Computed values

With DFT (PBEsol), we obtain for HfTiO4 (I-4m2) (+2% biaxial strain in the (001) plane) a strain energy of 8.728 meV/atom and an average in-plane normal stress (+ tensile, − compressive) of 5.758 GPa.
Calculations on tetragonal Ga2Al3As5 (I-4m2) with r2SCAN+D3(BJ) yield a harmonic average of the effective mass of holes over crystal directions of 0.216 m_e.
Measurements on MoSi2 (I4/mmm) find a Young's modulus of 440 GPa (at room temperature). Measurements on MoSi2 (tetragonal, I4/mmm) find a shear modulus of 162.9 GPa (298 K, sample density 5.966 g/cm3, about 95% dense). Calculations on beta-MoSi2 (P6222) with PET-MAD-S 1.6 (machine-learned potential) yield a shear modulus (VRH average) of 135.7 GPa, a Hill-averaged Young's modulus of 321.1 GPa, a second-order elastic constant C11 of 348.8 GPa, a second-order elastic constant C12 of 58.53 GPa, a second-order elastic constant C13 of 95.85 GPa and a second-order elastic constant C33 of 323.1 GPa.
Calculations on monoclinic Mo3ReS7Te (Cm) ((100)-plane biaxial strain: +1.5%) with PBE+D3(BJ) yield a largest Mo–ligand distance in the first coordination shell of 2.443 Å and a strain perpendicular to the (100) plane of -0.768 %.
Calculations on orthorhombic Ti3W2VN6 (Amm2) with DFT (PBE) yield a length of lattice vector a of 5.353 Å, a cell parameter along the b axis of 2.884 Å, a cell length c of 14.98 Å, a density ρ of 9.282 g/cm3, a mean nearest-neighbour distance of 2.115 Å and a shortest N–neighbor distance in the first coordination shell of 2.094 Å.
With EAM (force field), we obtain for cubic Ni7Pd (Fm-3m) a softest optical mode frequency at q = 0 (negative if unstable) of 111.3 cm⁻¹.
Calculations on monoclinic magnesium tungstate ((100)-plane biaxial strain: -0.8%) with AM05 (remark: doubtful: the differences between the cells may be largely numerical noise or rounding) yield a conduction-band effective mass of 2.12 m_e.
Calculations on SnGeSi2O8 (C2) (+1.6% uniaxial strain along [100]) with DFT (PBEsol) yield a volume per atom of 16 A^3/atom.
Calculations on NiAs-type beryllium telluride with DFT (PBE) yield an average DOS within approximately ±0.2 eV of the Fermi level of 0.161 states/eV per atom, an average band velocity magnitude at EF of 5.624 10⁵ m/s and a ΔE relative to the ZB phase of 488.3 meV/atom.
With DFT (PBE), we obtain for monoclinic TaWGe2Si2 (C2/m) (remark: doubtful: it includes the strain energy of another functional's geometry) a ΔEf of -0.2 eV per atom.
With PW91, we obtain for rhombohedral Li2MnV3O8 (R3m) a conduction-band effective mass of 1.70 m_e.
With MACE-MPA-0 (machine-learned potential), we obtain for tetragonal K2TaBiO6 (P4/mmm) (remark: without LO-TO splitting) a top zone-centre optical mode of 690 cm⁻¹.
Measurements on AlN (wurtzite, P63mc) find a transverse speed of sound of 6333 m/s and a Debye temperature of 1150 K. With PBEsol+D3, we obtain for AlN (P63/mmc) a transverse elastic wave velocity in the polycrystal of 6.941 km s⁻¹ and a θD^el of 1119 K.
Experiment gives unstrained TaIr3 (Pm-3m) a volume of 14.67 Å³/atom (diffraction). Calculations on L12 TaIr3 ((001)-plane biaxial strain: +0.75%) with vdW-DF-C09 yield a volume per atom of 15 A^3/atom.
Calculations on Zn2SiO4 (I-42d) (+2.4% uniaxial strain along [001]) with rigid-ion Morse (force field) yield a strain energy of 1.397 meV/atom and an axial stress under uniaxial loading (tensile positive) of 1.646 GPa.
In the lab, LiGaS2 (Pna21) shows a volume of 20.01 Å³/atom (diffraction). Calculations on LiGaS2 (Amm2) with DFT (r2SCAN) yield a volume per atom of 19 A^3/atom.
Measurements on unstrained BeO (wurtzite, P63mc) find a band gap of 10.6 eV. With GW (G0W0@PBEsol), we obtain for wurtzite beryllium oxide (P63mc) ((0001)-plane biaxial strain: +1%) a calculated energy gap of 10.1 eV.
Calculations on Hg2SeTe (R3m) with PET-OMat-S (machine-learned potential) yield a second-order elastic constant C44 of 12.42 GPa, a polycrystalline Poisson's ratio ν (Hill average) of 0.329, a vL (polycrystal) of 2.722 km s⁻¹, a transverse elastic wave velocity in the polycrystal of 1.376 km s⁻¹ and a θD^el of 141.9 K.
With DFT (PBEsol), we obtain for Bh CoPt (P-6m2) (under an applied pressure of 8 GPa) a dilatation ΔV/V of -2.889 %.
With DFT (r2SCAN), we obtain for Mo3Ir (Pmm2) (remark: doubtful: it includes the strain energy of another functional's geometry) a ΔEf of 0.1 eV per atom.
With DFT (PBEsol), we obtain for monoclinic Ge5Sn (P2/m) ((001)-plane biaxial strain: +2.4%) a length of lattice vector a of 7.323 Å, a cell parameter along the b axis of 4.222 Å, a cell length c of 9.977 Å, a density ρ of 5.188 g/cm3, a mean nearest-neighbour distance of 2.517 Å and a shortest Ge–neighbor distance in the first coordination shell of 2.466 Å.
With hybrid DFT (HSE06), we obtain for trigonal VPtSSe3 (P3m1) a calculated energy gap of 0.0 eV.
With revPBE+D3(BJ), we obtain for monoclinic Ga4P3As (Cm) (+3% [010] uniaxial strain) a harmonic average of the effective mass of holes over crystal directions of 0.180 m_e.
Calculations on 4H-ZnS (P63mc) (-4.5% biaxial strain in the (0001) plane, other dimensions held) with revPBE+D3(BJ) (remark: doubtful) yield an average in-plane normal stress (+ tensile, − compressive) of -10.09 GPa.
With vdW-DF, we obtain for hexagonal CuFeP (P-62m) (under an applied pressure of 2 GPa) an average DOS within approximately ±0.2 eV of the Fermi level of 0.499 states/eV per atom, a spin polarisation in the vicinity of the Fermi level of 7.31 % and a largest atomic spin magnetic moment of 1.970 μB.
Calculations on rhombohedral Au5Ag2 (R-3m) ((0001)-plane biaxial strain: -0.75%) with DFT (PBE) yield a calculated energy gap of 0.0 eV.
Calculations on cubic perovskite PbSnO3 (Pm-3m) with DFT (LDA) (remark: without LO-TO splitting) yield a top zone-centre optical mode of 710 cm⁻¹.
Calculations on monoclinic Na4SiCO6 (C2) with HSE03 yield a calculated energy gap of 4.4 eV.
Calculations on orthorhombic Pb3TiZr2O9 (Cmmm) with DFT (r2SCAN) yield a density ρ of 8.005 g/cm3, a mean nearest-neighbour distance of 2.117 Å, a length of lattice vector a of 5.801 Å, a cell parameter along the b axis of 17.49 Å, a cell length c of 4.073 Å and a mean Ti-site bond distance (CN = 6) of 1.977 Å.
With PBE+D3(BJ), we obtain for orthorhombic AlB3N4 (Imm2) (under an applied pressure of 3 GPa) (remark: without LO-TO splitting) a top zone-centre optical mode of 1539 cm⁻¹.
Calculations on PbCaNb2O6 (P4/mmm) with SevenNet-l3i5 (machine-learned potential) yield a softest optical mode frequency at q = 0 (negative if unstable) of -104.6 cm⁻¹.
Calculations on hexagonal BaSrHf2S6 (P-6m2) with DFT (PBE) yield a ΔEf of -1.8 eV per atom.